When HgZnSeTe [Pmn2₁] is calculated with DFT-LDA, the formation enthalpy is -0.35 eV/atom.
When Ga₆Al₃As₅TeSb₃ [P31m] (dopant pair: middle) is calculated with hybrid DFT (HSE06) (remark: doubtful: it includes the strain energy of another functional's geometry), the E_int of the pair (< 0 for attraction) is 0.030 eV.
We ran PET-MAD-S 1.6 (machine-learned potential) on IrPd₃As₈ [R3̄] (remark: without LO-TO splitting) and found that its ω_max(Γ) is 272 cm^-1.
We ran DFT (PBEsol) on Sc2TaC2 [C2/c] and found that its elastic-constant Debye temperature TD is 548.4 K.
When a neutral vacant Ti site in Ti₂V₃Fe [R3̄m] (24-atom simulation cell, with respect to the elemental phases) is calculated with hybrid DFT (HSE06) (remark: doubtful: it includes the strain energy of another functional's geometry), the formation enthalpy is 5.23 eV.
When Mn₃Fe [P6₃/mmc] is calculated with DFT (PBEsol), the lattice parameter along the a axis is 4.899 Å, the lattice constant c is 3.915 Å, the calculated density is 9.005 g cm⁻³, the average nearest-neighbour interatomic distance is 2.412 Å and the shortest interatomic distance is 2.410 Å.
We ran DFT (r2SCAN) on In5Ga2P5As2 [Imm2] and found that its lattice parameter along the a axis is 4.112 Å, its lattice constant b is 4.120 Å and its lattice constant c is 41.06 Å.
When Pb₅GeSe₆ [P6̄2m] is calculated with DFT (PBEsol), the formation enthalpy is -0.38 eV/atom.
When neutral antisite Co on the Au sublattice (next to 7 Al) in CoAu₃Al₆ [P3m1] (40-atom simulation cell, with respect to the elemental phases) is calculated with MACE-MPA-0 (machine-learned potential), the formation enthalpy is -0.25 eV.
When ZrIrSi [Pnma] is calculated with DFT (r2SCAN), the calculated density is 10.75 g cm⁻³, the average nearest-neighbour interatomic distance is 2.566 Å, the lattice parameter along the a axis is 6.568 Å, the lattice constant b is 3.962 Å, the lattice constant c is 7.395 Å and the average bond length from Si to its 9 closest atoms is 2.657 Å. Experimentally, it has a = 6.557, b = 3.942, c = 7.413 Å (orthorhombic Co2Si-type, Pnma setting, powder X-ray diffraction, on the paper's own axes).
When the (11-20) surface of LaPt4CuGa2 [R-3m] (6.4 Å film) is calculated with hybrid DFT (HSE06), the calculated band gap is 0.00 eV.
When RhAg₂Zn₅(100) surface [I4/mmm] (t_film = 9.8 Å) is calculated with N12 (remark: doubtful: it includes the strain energy of another functional's geometry), the specific surface energy is 1.20 J/m2.
We ran DFT (PBEsol) on Cr₂WMoN₄ [P3m1] and found that its formation enthalpy is -0.59 eV/atom.
We ran DFT-LDA on Ca₂RhAgN [P4/mmm] and found that its elastic stiffness constant C33 is 377.7 GPa, its elastic stiffness constant C44 is 36.80 GPa, its Poisson's ratio νH in the Hill approximation is 0.282, its polycrystalline longitudinal sound velocity is 5.323 km/s, its transverse sound velocity vt of the polycrystalline aggregate is 2.934 km/s and its elastic-constant Debye temperature TD is 372.4 K.
We ran DFT (PBEsol) on CaHF [F4̄3m] and found that its median photon energy hν for optical transitions is 8.473 eV and its CaF₂–CaH₂ mixing energy (Fm3̄m endmembers as reference) is 8.979 meV atom⁻¹.
When substitutional Pt on the Fe site (14-fold site) in Fe₄Al₃B₂ [P4/mmm] (1-in-16 replacement) is calculated with DFT (PBEsol), the electronic DOS in a window of about ±0.4 eV centered on the Fermi energy is 0.457 states/eV per atom.
We ran hybrid DFT (HSE06) on the (100) surface of TiTaW4 [Cmmm] (4.5 Å film) (remark: doubtful: it includes the strain energy of another functional's geometry) and found that its specific surface energy is 3.29 J/m2.
We ran r²SCAN-L on substitutional Sn on the Cr site in C15 NbCr₂ (1-in-16 replacement) (remark: doubtful: it includes the strain energy of another functional's geometry) and found that its energy of substitution is 0.45 eV.
When WMo₃P₆As₂ [Cm] is calculated with DFT (PBEsol), the formation enthalpy is -0.51 eV/atom.
When CuCdHgAlSe₄ [I4̄] is calculated with DFT (PBEsol), the elastic-constant Debye temperature TD is 211.9 K.
We ran rVV10 on a free-standing 2D crystal of ZrOTe [P4/nmm] (layer count 1) and found that its ionization potential (IP) is 5.34 eV.
We ran HSEsol on Rb₂ReCl₆(111) surface [Fm3̄m] (t_film = 23.0 Å) (remark: not the ground state) and found that its E_vac − E_CBM is 3.68 eV.
We ran HISS on LaAgF₄(101) surface [P4/mmm] (t_film = 9.9 Å) and found that its ionization potential (IP) is 8.10 eV.
When Y5AgIn4 [P4/mmm] is calculated with DFT (r2SCAN), the electronic DOS in a window of about ±0.2 eV centered on the Fermi energy is 0.612 states/eV per atom.
When a neutral vacant W site in NbWMo₂ [P4/mmm] (32-atom simulation cell, with respect to the elemental phases) is calculated with r²SCAN+SOC (remark: doubtful: it includes the strain energy of another functional's geometry), the formation enthalpy is 4.59 eV.
We ran r²SCAN+rVV10 on a neutral Li vacancy in LiH2AsOF6 [Imma] (44-atom cell, from the pure elements) and found that its formation enthalpy is 7.05 eV.
We ran DFT-LDA on CaY₂Zn₂ [P4/mbm] (remark: doubtful: it includes the strain energy of another functional's geometry) and found that its formation enthalpy is -0.19 eV/atom.
When Zn₂CrAl₃O₈ [R3̄m] is calculated with PBEsol+DMFT, the maximum long-time d-shell magnetic moment in the paramagnetic phase is 2.948 Bohr magnetons and the maximum instantaneous local moment of a d shell is 3.079 Bohr magnetons.
We ran optB88-vdW on Au substituting for Zn in Ba2ZnAl2 [C2/m] (1 in 7) (remark: doubtful: it includes the strain energy of another functional's geometry) and found that its energy of substitution is -0.76 eV.
When substitutional Ca on the Sr site in SrNiCuGa [R3m] (1-in-8 replacement) is calculated with DFT (r2SCAN), the electronic DOS in a window of about ±0.4 eV centered on the Fermi energy is 0.505 states/eV per atom.
When neutral antisite Li on the Zn sublattice in half-Heusler LiZnAs [F4̄3m] (cell size N_atoms = 48) is calculated with hybrid DFT (HSE06), the calculated largest spacing between adjacent energy levels near the Fermi level is 1.649 eV and the calculated electronic gap between occupied and empty levels is 0.000 eV. In the lab, undoped LiZnAs (F-43m) shows a band gap of 1.51 eV.
When TlF₃(010) surface [Pnma] (t_film = 10.6 Å) is calculated with hybrid DFT (HSE06), the specific surface energy is 0.14 J/m2.